| Formula | Space group | expt. | Functional | Volume per atom [Å3/atom] |
|---|---|---|---|---|
| Cu$_2$NiRh | No. 25 | - | DFT-r2SCAN | 12 |
| nickel(II) telluride (NiTe) | No. 160 | NiTe (P63/mmc): volume = 18.15 Å³/atom (diffraction) | r²SCAN+SOC | 19 |
| TiNH | No. 216 | - | MN15 | 8 |
| Tl$_4$SbBi$_3$ | No. 215 | - | DFT-PBEsol | 39 |